Computed values

trigonal AlGaAs2 (P3m1), ε_[0001] = +2.4%, uniaxial
functional: GFN1-xTB (tight binding)
volume: 23 Å³ per atom

D019 MoRh3 (P63/mmc)
functional: CHGNet 0.3.0 (machine-learned potential)
volume: 14 Å³ per atom
measured: volume 14.02 Å³/atom (diffraction)

half-Heusler NiMgSb (F-43m)
functional: PBEsol
Poisson's ratio (Hill average): 0.290
longitudinal speed of sound in a polycrystal: 4.958 km/s
transverse speed of sound in a polycrystal: 2.697 km/s
elastic Debye temperature: 341.1 K

delafossite copper aluminum oxide (R-3m), -2% equibiaxial strain in (0001)
functional: PBEsol
lattice constant a: 2.794 Å
lattice constant c: 17.04 Å
density: 5.301 g/cm³
mean distance to the nearest neighbour: 1.866 Å
shortest distance from Al to its first shell of neighbours: 1.888 Å
longest distance from Al to its first shell of neighbours: 1.888 Å
measured: unstrained CuAlO2 (R-3m): a = 2.861, c = 16.974 Å (powder X-ray diffraction); unstrained CuAlO2 (delafossite, R-3m): density 5.06 g/cm³

CrB-type niobium monoboride
functional: PBEsol
volume: 11 Å³ per atom
measured: volume 11.39 Å³/atom (diffraction)

ZrN (P63/mmc)
functional: PET-OMat-S (machine-learned potential)
lowest optical phonon at the zone centre (negative if imaginary): 167.1 cm⁻¹

rhombohedral aluminum hydride (R-3c)
functional: PBEsol
formation energy: 0.0 eV per atom
measured: formation enthalpy -2.7 kcal/mol (298 K)

CsCl-type CaTl (Pm-3m)
functional: LDA
density of states within about 0.2 eV of the Fermi level: 0.458 states/eV per atom
mean Fermi velocity: 9.251 10⁵ m/s
shear modulus (Hill average): 24.02 GPa
Young's modulus (Hill average): 60.83 GPa
elastic constant C11: 60.26 GPa
elastic constant C12: 34.87 GPa